Calculated properties

When CoNi4Si10 in Immm (+2.4% biaxial strain in the (001) plane, other dimensions held) is calculated with LDA, the N(E) within ~0.4 eV of EF is 0.248 states/eV per atom.
We ran r2SCAN on LuVIn in Fmm2 (+1.5% biaxial strain in the (010) plane) and found that its N(E) within ~0.4 eV of EF is 0.510 states/eV per atom and its largest atomic spin magnetic moment is 2.629 μB.
When WTiMo2Te8 in Cm (+0.5% biaxial strain in the (100) plane) is calculated with LDA, the N(E) within ~0.4 eV of EF is 0.429 states/eV per atom.
We ran PBE on ordered LiCoP0.25As0.75 in Amm2 and found that its N(E) within ~0.4 eV of EF is 0.605 states/eV per atom.
We ran r2SCAN+D3(BJ) on Na9Sn4 in Cmcm and found that its N(E) within ~0.4 eV of EF is 0.282 states/eV per atom.
We ran PBE on CrFeGa2 in P4/mmm (+2.4% uniaxial strain along [110]) and found that its N(E) within ~0.4 eV of EF is 0.730 states/eV per atom, its largest atomic spin magnetic moment is 2.767 μB, its strain-induced change in total energy is 3.934 meV atom⁻¹ and its uniaxial normal stress (compression negative) is 4.138 GPa.
We ran PBE on Nb3MoRu5Co3 in Pmm2 and found that its N(E) within ~0.4 eV of EF is 1.091 states/eV per atom.
When MnGa4 in Im-3m (+3.6% biaxial strain in the (001) plane) is calculated with PBE, the N(E) within ~0.4 eV of EF is 0.360 states/eV per atom and the largest atomic spin magnetic moment is 1.179 μB. In experiments on MnGa4 (Im-3m), the ordered moment is 0.8 μB (for Mn, at 1.5 K, by neutron powder diffraction, on a polycrystal).
When LiFeNbO4 in Imma (spins alternating (110) planes) is calculated with LDA, the N(E) within ~0.4 eV of EF is 0.492 states/eV per atom and the largest atomic spin magnetic moment is 3.565 μB.
We ran rSCAN on CrTiNbN3 in P-3m1 (+3.6% uniaxial strain along [0001], other dimensions held) and found that its N(E) within ~0.4 eV of EF is 0.411 states/eV per atom, its spin polarisation near the Fermi level is 4.04 % and its largest atomic spin magnetic moment is 2.653 μB.
When Zr5HfCN5 in P3m1 (+3% uniaxial strain along [1-100]) is calculated with AM05, the N(E) within ~0.4 eV of EF is 0.293 states/eV per atom.
We ran WC on Ni4Bi3Sb in P-6m2 and found that its N(E) within ~0.4 eV of EF is 0.601 states/eV per atom.
When Sn2Si4C5Ge in P3m1 (-3% biaxial strain in the (0001) plane, other dimensions held) is calculated with rev-vdW-DF2, the N(E) within ~0.4 eV of EF is 0.137 states/eV per atom, the strain-induced change in total energy is 32.83 meV atom⁻¹ and the average in-plane normal stress (+ tensile, − compressive) is -13.20 GPa.
We ran r2SCAN on Ti2NbCo4Al5 in Pm (-0.75% biaxial strain in the (100) plane) and found that its N(E) within ~0.4 eV of EF is 0.712 states/eV per atom.
We ran rSCAN on C14 TiMn2 (+1.5% uniaxial strain along [1-100]) and found that its N(E) within ~0.4 eV of EF is 1.197 states/eV per atom.
We ran GFN1-xTB (tight binding) on NbTi3O8 in P2/m (+2% biaxial strain in the (010) plane) and found that its N(E) within ~0.4 eV of EF is 0.278 states/eV per atom, its strain-induced change in total energy is 4.576 meV atom⁻¹ and its average in-plane normal stress (+ tensile, − compressive) is 4.040 GPa.